First-principles data

Formula, Symmetry, System, Functional, Result, experiment
zirconium mononitride, P63/mmc, -, DFT (PBEsol), volume per atom 11.8 Å^3/atom, ZrN (Fm-3m): volume = 11.99 Å³/atom (diffraction)
lanthanum oxynitrate, P-62m, (10-10) surface, "HSE06, with the vacuum from r2SCAN", HSE06 ionization potential of the most stable surface 7.60 eV, -
Ge5Sn, P-1, (-121) surface, r2SCAN+rVV10, surface energy per unit area 1.13 J/m^2, -
Ni23Y6, R3m, (01-12) surface, DFT (r2SCAN), surface energy per unit area 1.89 J/m^2, -
Al22GaGdGe6O48, P1, -, DFT (r2SCAN), E_f -2.92 eV per atom, -
CsNd12Te14, Pmm2, -, r2SCAN+rVV10, volume per atom 35.5 Å^3/atom, -
Ge2InLa2, P4/mbm, -, r2SCAN+rVV10, magnetic moment 0.00 Bohr magnetons per atom, -
Cd7InP16, P1, -, r2SCANh, E_f -0.18 eV per atom, -
Au2Pt3, Cmcm, B(i) center, DFT (r2SCAN), B binding energy (one added atom) 1.64 eV; effective volume of one added boron atom 5.6 Å^3; change in total cell magnetisation on addition of one boron atom 0.00 μB, -
AlTa52Se27, I4, -, r2SCAN+D4, E_f -0.48 eV per atom, -
B8Ir8Na5, I4/mmm, -, r2SCAN+rVV10, volume per atom 16.5 Å^3/atom, -
C16Nb15Tc, Im-3m, dilute-limit Tc incorporation, DFT (r2SCAN), dopant solution energy 1.01 eV; enthalpy of solution of the dopant at saturation 1.14 eV; volume change per dopant atom -2.1 Å^3; solute-vacancy binding energy 0.34 eV, -